Simulation summary

Formula, Space group, Functional, Result, measured
Mn3Cr9S16, No. 160, HSE06 hybrid DFT, calculated minimum direct band gap 1.42 eV, -
C2H11N2O4P, No. 14, r2SCAN+rVV10, calculated minimum direct band gap 5.59 eV, -
C4N4S4Cl2, No. 61, HSE06 hybrid DFT, calculated minimum direct band gap 1.77 eV; calculated energy gap including spin-orbit interaction 1.77 eV, -
CeO(SeO4), No. 15, HSE06 hybrid DFT, calculated minimum direct band gap 3.77 eV; calculated energy gap including spin-orbit interaction 3.68 eV; calculated smallest direct gap including spin–orbit coupling (SOC) 3.68 eV, -
LiCO2Br, No. 59, HSE06 hybrid DFT, calculated minimum direct band gap 5.64 eV; calculated energy gap including spin-orbit interaction 5.57 eV, -
Mn(SO2)2(AsF6)2, No. 43, HSE06 hybrid DFT, calculated minimum direct band gap 4.29 eV, -
Fe2CrBr8, No. 8, HSE06 hybrid DFT, calculated minimum direct band gap 1.50 eV, -
K2MgGeSe4, No. 121, HSE06 hybrid DFT, calculated minimum direct band gap 2.97 eV; calculated energy gap including spin-orbit interaction 2.81 eV, -
Rb2SbOF5, I4mm, HSE06 hybrid DFT, calculated minimum direct band gap 5.15 eV; calculated energy gap including spin-orbit interaction 5.14 eV; calculated smallest direct gap including spin–orbit coupling (SOC) 5.14 eV, -
TlBiSe2, No. 166, GW (G₀W₀@r2SCAN), calculated minimum direct band gap 0.61 eV; renormalisation factor Z at the valence-band maximum 0.76; Z factor at the conduction band edge 0.77, -
3R-AgRhO2, -, HSE06 hybrid DFT, calculated minimum direct band gap 2.45 eV; calculated energy gap including spin-orbit interaction 2.11 eV, "band gap 1.7 eV (powder, diffuse reflectance)"
Sr3IO6, R-3, HSE06 hybrid DFT, calculated minimum direct band gap 2.41 eV; calculated energy gap including spin-orbit interaction 1.90 eV; calculated smallest direct gap including spin–orbit coupling (SOC) 2.41 eV, -
Ba6Zn6ZrS14, No. 140, HSE06 hybrid DFT, calculated minimum direct band gap 2.66 eV; calculated energy gap including spin-orbit interaction 2.61 eV, -
Pd2GeO6, No. 58, HSE06 hybrid DFT, calculated minimum direct band gap 1.98 eV; calculated energy gap including spin-orbit interaction 1.79 eV, -
Rb2WF7, Pmn21, HSE06 hybrid DFT, calculated minimum direct band gap 2.09 eV, -
SrAgSeF, No. 129, GW (G₀W₀@r2SCAN), calculated minimum direct band gap 2.42 eV; renormalisation factor Z at the valence-band maximum 0.78; Z factor at the conduction band edge 0.81; calculated energy gap including spin-orbit interaction 2.34 eV; calculated smallest direct gap including spin–orbit coupling (SOC) 2.34 eV, -